{"compound": "LiNaO4Te", "space_group": "I-4", "method": "DFT (r2SCAN)", "atomic volume [Å³ per atom]": 16}
{"compound": "Sc4RuIr3", "space_group": "I4/mmm", "method": "DFT (r2SCAN)", "atomic volume [Å³ per atom]": 16}
{"compound": "Pb4SeTe3", "space_group": "P4/mmm", "method": "DFT (r2SCAN)", "atomic volume [Å³ per atom]": 34}
{"compound": "β1-AlCu3", "space_group": "Fm-3m", "method": "PET-OMat-S (machine-learned potential)", "atomic volume [Å³ per atom]": 12}
{"compound": "S2Se2TiW", "space_group": "P-3m1", "system": "P = 6 GPa", "method": "r2SCAN+D3(BJ)", "atomic volume [Å³ per atom]": 18}
{"compound": "InIrMgTi", "space_group": "F-43m", "method": "DFT-PBEsol", "atomic volume [Å³ per atom]": 16}
{"compound": "SnCdTe2", "space_group": "P3m1", "method": "vdW-DF3-opt2", "atomic volume [Å³ per atom]": 37}
{"compound": "CdCu2HfSe2Te2", "space_group": "Fmm2", "system": "(001) plane strained biaxially by +1%", "method": "DFT (LDA)", "atomic volume [Å³ per atom]": 25}
{"compound": "AsBi3Se2Te4", "space_group": "Cm", "method": "rVV10", "atomic volume [Å³ per atom]": 33}
{"compound": "alpha-GeTe", "method": "optB88-vdW", "atomic volume [Å³ per atom]": 30, "experiment": "GeTe (Fm-3m): volume 27.16 Å³/atom (diffraction)"}
{"compound": "CuHg2GaTe3S", "space_group": "Cm", "method": "DFT-PBEsol", "atomic volume [Å³ per atom]": 28}
{"compound": "Al4As3P", "space_group": "R3m", "system": "P = 6 GPa", "method": "DFT (r2SCAN)", "atomic volume [Å³ per atom]": 21}